First-principles data

PBEsol gives RbLiSe in P4/nmm a mean atomic volume of 26 Å3/atom.
vdW-DF-cx predicts that MgSeF in C2/m has a mean atomic volume of 19 Å3/atom.
r²SCAN predicts that ZrRuS in F-43m has a mean atomic volume of 17 Å3/atom.
HSE06 predicts that CsPbCl3 in I4/mcm has a mean atomic volume of 36 Å3/atom. In experiments on CsPbCl3 (Pm-3m), the volume is 35.22 Å³/atom (diffraction).